{"formula": "PdPt3In4", "sg": "Im-3m", "case": "+1.5% uniaxial strain along [110]", "xc": "DFT (PBEsol)", "volume per atom [A^3/atom]": 17}
{"formula": "cubic antiperovskite Ba3SnO", "case": "+3.6% biaxial strain parallel to (110)", "xc": "mBEEF", "volume per atom [A^3/atom]": 35, "measured": "unstrained Ba3SnO (Pm-3m): volume = 32.34 Å³/atom (diffraction)"}
{"formula": "MgAl2SiO6", "sg": "R3", "xc": "DFT (r2SCAN)", "volume per atom [A^3/atom]": 9}
{"formula": "CaTi2In4 intermetallic", "sg": "#139", "xc": "r2SCAN+rVV10", "volume per atom [A^3/atom]": 22}